First-principles data

With SevenNet-l3i5 (machine-learned potential), we obtain for zinc blende CdS (+1% uniaxial deformation along [111]) (remark: without LO-TO splitting) a highest Γ-point phonon frequency of 214 cm⁻¹. In the lab, CdS (F-43m) shows a highest zone-centre phonon of 246 cm⁻¹ (film, 4.1 nm, 100 K, in situ resonant Raman).

With GGA-PBEsol, we obtain for Al (space group Fmmm) (remark: doubtful) a mean atomic volume of 18.2 Å³ per atom. Experimentally, Al (Fm-3m) has a volume of 16.41 Å³/atom (diffraction).

With MACE-MPA-0 (machine-learned potential), we obtain for bcc Sn an energy relative to the P63/mmc phase of 80.75 meV per atom.

Calculations on RuCo3Si8 (space group C2/m) (under an applied pressure of 3 GPa) with GGA-PBEsol yield a distance from Co to its farthest first-shell neighbor of 2.320 Å and a volume strain εV of -1.495 %.

With DFT-LDA, we obtain for an atomically thin sheet of In5GaSe6 (+4.8% equibiaxial in-plane strain) a strain energy per atom of 34.24 meV per atom and an average in-plane stress σ2D (+ tensile, − compressive) of 3.078 N/m.

With GGA-PBE, we obtain for WO3 (space group P4/nmm) (under biaxial strain of -3% in the (110) plane, other dimensions fixed) a calculated band gap of 0.63 eV. When WO3 (P21/c) is measured, the band gap is 2.7 eV (n-type).

Calculations on LiCaMg2 (space group P4/mmm) (+1.2% biaxial strain in the (001) plane) with MACE-MPA-0 (machine-learned potential) yield a mean atomic volume of 26.0 Å³ per atom.

With GGA-PBEsol, we obtain for Zn2SiGeN4 (space group Pc) (-2% biaxial strain parallel to (001)) a strain energy per atom of 10.60 meV per atom and a mean in-plane normal stress in the tension-positive convention of -7.772 GPa.

With GGA-PBE, we obtain for AuCuIn (space group Cmcm) (+2% biaxial strain in the (001) plane, other dimensions held) a mean nearest-neighbor separation of 2.798 Å, a min. Cu–1NN distance of 2.783 Å and a distance from Cu to its farthest first-shell neighbor of 2.874 Å.

Calculations on Ni3Au3Sn2 (space group P-6m2) with GGA-PBE yield a DOS within ~0.2 eV of EF of 0.581 states/eV per atom.

Calculations on Pd3In2 (space group R-3m) with PET-OMat-S (machine-learned potential) yield an elastic constant C11 of 179.6 GPa, an elastic constant C12 of 96.60 GPa, an elastic constant C13 of 65.64 GPa, an elastic constant C33 of 108.6 GPa and an elastic constant C44 of 9.62 GPa.

With PBE+D3(BJ), we obtain for Sn3S5Se (space group P3m1) (-0.75% biaxial strain parallel to (0001)) an electron effective mass of 0.36 m_0.